| Crystal | Symmetry | System | Functional | Remark | Result | expt. |
|---|---|---|---|---|---|---|
| ZrV2N | Cmmm | at p = 5 GPa | DFT-r2SCAN | - | D(E) averaged from about 0.2 eV below to about 0.2 eV above EF 0.917 states/eV per atom; mean magnitude of the group velocity on the Fermi surface 2.185 10⁵ m/s | - |
| CdMn3Se2Te2 | R3m | - | DFT (LDA) | not the ground state; doubtful: it includes the strain energy of another functional's geometry | heat of formation 0.14 eV atom⁻¹ | - |
| Ti4NbCo5 | P4/mmm | at p = 8 GPa | DFT-r2SCAN | - | computed E_gap 0.00 eV | - |
| Mg2PtPd3 | Cmmm | +0.75% biaxial strain in the (001) plane | DFT-HSE06 | - | volume per atom 15.5 A^3/atom | - |
| Li3AsO4 | P-43n | - | SevenNet-0 (machine-learned potential) | - | volume per atom 10.8 A^3/atom | - |
| BaCaF2 | R-3m | - | DFT (LDA) | without LO-TO splitting | highest phonon wavenumber at q = 0 (without LO–TO splitting) 354 1/cm | - |
| NaAgTe | Cmme | - | DD-r2SCANH | - | computed lowest direct bandgap 3.303 eV | - |
| C4H12P10S8 | P-1 | - | PBEsol+D3(BJ) | doubtful: it includes the strain energy of another functional's geometry | heat of formation 0.04 eV atom⁻¹ | - |
| Ni3Pt5Si4 | I-42m | ordered, space group I-42m, 75% unlike pairs | DFT-r2SCAN | - | unit-cell edge length a 5.498 Å; unit cell dimension c 11.33 Å; mass density 12.25 g/cc; average nearest-neighbor distance ⟨dNN⟩ 2.383 Å | - |
| ZrTa2Mo2C5 | C2/m | +3% biaxial strain in the (100) plane | WC | - | D(E) averaged from about 0.2 eV below to about 0.2 eV above EF 0.239 states/eV per atom | - |
| PtNi4In | P-6m2 | - | DFT-r2SCAN | - | D(E) averaged from about 0.2 eV below to about 0.2 eV above EF 1.145 states/eV per atom; spin polarization near EF -52.59 %; highest spin magnetic moment among all atomic sites 0.506 μ_B | - |
| ScAsS2 | C2/c | - | DFT-HSE06 | - | D(E) averaged from about 0.2 eV below to about 0.2 eV above EF 0.231 states/eV per atom | - |
| WPO5 | C2/c | - | DFT-HSE06 | - | D(E) averaged from about 0.4 eV below to about 0.4 eV above EF 0.254 states/eV per atom | - |
| InB3N3P | Imm2 | - | rev-vdW-DF2 | - | D(E) averaged from about 0.2 eV below to about 0.2 eV above EF 0.278 states/eV per atom | - |
| CeAg3As2 | P-3m1 | in the CeAg3Sb2 lattice | WC | - | D(E) averaged from about 0.2 eV below to about 0.2 eV above EF 1.382 states/eV per atom; spin polarization near EF 92.67 %; highest spin magnetic moment among all atomic sites 0.904 μ_B | - |
| Rb2CaSnTe4 | I-42m | - | DFT-PBEsol | doubtful | static dielectric constant κ 10.1 | - |
| CaAu2Se2 | P-3m1 | - | PET-OMAD-S (machine-learned potential) | - | Voigt–Reuss–Hill shear modulus 15.84 GPa; E_VRH 42.96 GPa; stiffness matrix element C11 138.0 GPa; stiffness matrix element C12 90.48 GPa; stiffness matrix element C13 19.77 GPa; stiffness matrix element C33 38.73 GPa | - |
| KNa4Cl5 | Immm | - | PET-OMAD-S+D3(BJ) (machine-learned potential) | - | volume per atom 22.5 A^3/atom | - |
| Cd5S2Se3 | I4/mmm | -3.6% [001] uniaxial strain | DFT-r2SCAN | - | volume per atom 21.7 A^3/atom | - |
| Ta3PdAu2Zn6 | Cmmm | - | DFT-PBEsol | without LO-TO splitting | highest phonon wavenumber at q = 0 (without LO–TO splitting) 204 1/cm | - |
| TaPtCoZn | F-43m | - | rMS-RPBEl | not the ground state | volume per atom 14.4 A^3/atom | - |
| C26H26S2 | P-1 | at 1 GPa | r2SCAN+D3(BJ) | - | unit-cell edge length a 4.355 Å; unit cell dimension b 9.072 Å; unit cell dimension c 11.93 Å; mass density 1.467 g/cc; average nearest-neighbor distance ⟨dNN⟩ 1.168 Å; min. C–1NN distance 1.081 Å | C26H26S2 (P-1): a = 4.584, b = 9.223, c = 12.488 Å (single crystal, 120 K, single-crystal X-ray diffraction, on the paper's own axes) |
| InScN2 | P-3m1 | ordered, space group P-3m1, 50% unlike pairs | DFT-r2SCAN | - | volume per atom 14.1 A^3/atom | - |
| Li9Mg2CdO3 | P-3m1 | - | DFT-PBEsol | - | heat of formation -0.85 eV atom⁻¹ | - |